Cu [Fm-3m], (311) surface, 10.8 Å film
functional: DFT (LDA)
density of states within about 0.2 eV of the Fermi energy: 0.291 states/eV per atom

LiFeP(1 0 0) [P4/nmm, no. 129], 7.3 Å thin film
functional: DFT-PBE
remark: doubtful
density of states within about 0.2 eV of the Fermi energy: 0.819 states/eV per atom

InGa₃Al₂As₆ [Cm, no. 8]
functional: DFT-PBE
volume: 25 Å³/atom

InScGa₂O₆ [R3, no. 146]
functional: DFT (r2SCAN)
C44: 81.53 GPa
highest phonon frequency at q = 0 for the cell used in the calculation: 671.9 cm^-1
mixing enthalpy with respect to R3 InGa₃O₆ and R3 InSc₃O₆: 9.076 meV per atom
Poisson's ratio (Hill): 0.319
isotropic aggregate VP: 7.271 km/s
transverse elastic wave velocity in the polycrystal: 3.752 km/s

alpha-lead(II) oxide, 2D sheet, thickness 1 layer
functional: LDA (VWN)
calculated min. direct gap: 2.587 eV
measured: bulk PbO (P4/nmm): smallest direct gap = 2.84 eV (300 K, optical absorption)

Fe₂PtNi [Pmmm, no. 47]
functional: DFT-PBEsol
lowest optical phonon frequency at Γ (imaginary shown as negative): 120.8 cm^-1

Ti₂CuAl [Pmmm, no. 47], neutral copper vacancy (V_Cu), relative to the pure elements, supercell of 32 atoms
functional: MACE-MPA-0 (machine-learned potential)
E_f: 1.9 eV

Fe₂CoNi(1 1 0) [Pmmm, no. 47], 4.1 Å thin film
functional: PET-OMat-S (machine-learned potential)
surface formation energy: 2.1 J/m^2

ferroelectric LiTaO3 [R3c], (11-20) surface, 5.1 Å film
functional: RPBE
ionization energy: 6.0 eV

AuAg₃(0 0 1) [Pmmn, no. 59], 14.9 Å thin film
functional: DFT-PBE
remark: doubtful: the k-mesh, or the interpolation on it, may be too coarse
density of states within about 0.2 eV of the Fermi energy: 0.260 states/eV per atom

wurtzite zinc selenide(101̄0) [P6₃mc, no. 186], 14.0 Å thin film
functional: DFT-PBEsol
conduction band minimum below the vacuum level: 4.2 eV
measured: ZnSe (F-43m): electron affinity = 3.9 eV

TaNb₃P₄ [C2, no. 5]
functional: PET-OMat-S (machine-learned potential)
enthalpy of formation: -1.0 eV/atom